{"compound": "MoPt2-type Ni2V", "system": "uniaxially strained by -2% along [100]", "method": "PET-OMAD-S (machine-learned potential)", "volume per atom [Å³ per atom]": 10.9, "lab value": "unstrained Ni2V (Immm): volume 11.57 Å³/atom (diffraction)"}
{"compound": "Br2ClCsPb", "space_group": "P4/mmm, No. 123", "system": "uniaxially strained by -3% along [100]", "method": "DFT (PBE)", "volume per atom [Å³ per atom]": 40.6}
{"compound": "PtNi3Ge4", "space_group": "Pmc21", "method": "r2SCAN meta-GGA", "volume per atom [Å³ per atom]": 14.1}
{"compound": "Au5Sn", "space_group": "R32, No. 155", "method": "MACE-MPA-0 (machine-learned potential)", "volume per atom [Å³ per atom]": 19.0, "lab value": "volume 17.88 Å³/atom (diffraction)"}
{"compound": "Co6Ge5SiZr", "space_group": "P-6m2, No. 187", "system": "uniaxially strained by +1% along [1-100]", "method": "PET-OMat-S (machine-learned potential)", "volume per atom [Å³ per atom]": 13.1}
{"compound": "Li2NbBiO6", "space_group": "R-3", "method": "DFT (PBE)", "volume per atom [Å³ per atom]": 11.6}
{"compound": "t-Te", "system": "uniaxially strained by +1.2% along [0001]", "method": "PET-MAD-S 1.6 (machine-learned potential)", "volume per atom [Å³ per atom]": 36.4, "lab value": "unstrained Te (P3221): volume 33.77 Å³/atom (diffraction)"}
{"compound": "15R-CSi", "space_group": "R3m, No. 160", "method": "MEAM (force field)", "volume per atom [Å³ per atom]": 10.4, "lab value": "CSi (P3m1): volume 10.34 Å³/atom (diffraction)"}
{"compound": "HfTi4N5", "space_group": "Immm", "system": "at 8 GPa", "method": "GFN1-xTB (tight binding)", "volume per atom [Å³ per atom]": 9.0}
{"compound": "Hf2Se6Zr", "space_group": "P-3m1, No. 164", "system": "-3% (0001) biaxial strain", "method": "PBE+D3(BJ)", "volume per atom [Å³ per atom]": 23.1}
{"compound": "HfZrTiN3", "space_group": "Imm2", "system": "+1.5% biaxial strain in the (001) plane", "method": "DFT (PBEsol)", "volume per atom [Å³ per atom]": 11.1}
{"compound": "ordered InGa0.5Al0.5O3", "space_group": "R3, No. 146", "system": "uniaxially strained by +2% along [0001]", "method": "DFT (PBE)", "volume per atom [Å³ per atom]": 11.2}